{"compound": "CaSnPbCl6", "space_group": "P312", "system": "-2.4% biaxial strain in the (0001) plane", "method": "optB88-vdW", "calculated smallest direct gap [eV]": 3.067}
{"compound": "Mg3CdZn2O6", "space_group": "Cm", "system": "-2% isotropic strain within the (001) plane", "method": "PBE0@PBE", "calculated smallest direct gap [eV]": 3.651}
{"compound": "InGaAlAs3", "space_group": "P3m1", "method": "DFT-PBE", "remark": "doubtful: the gap is so narrow that the bands may be crossed or inverted", "calculated smallest direct gap [eV]": 0.035}
{"compound": "CuPt-ordered GaAlAs2", "space_group": "R3m", "system": "under an applied pressure of 0.5 GPa", "method": "HSE06@PBE", "calculated smallest direct gap [eV]": 1.430}
{"compound": "In2SeS", "system": "sheet", "method": "DFT-PBE", "calculated smallest direct gap [eV]": 1.615}
{"compound": "spinel Y2CdS4", "system": "-0.5% isotropic strain within the (001) plane", "method": "HSE06@PBE", "calculated smallest direct gap [eV]": 2.129}
{"compound": "GeSi5C6", "space_group": "P3m1", "system": "at the lattice parameters of SnSi5C6", "method": "GFN1-xTB (tight binding)", "calculated smallest direct gap [eV]": 3.087}
{"compound": "Rb2PdC2", "space_group": "P-3m1", "method": "DFT-HSE06", "calculated smallest direct gap [eV]": 2.366, "observed": "smallest direct gap = 2.77 eV (powder, diffuse reflectance)"}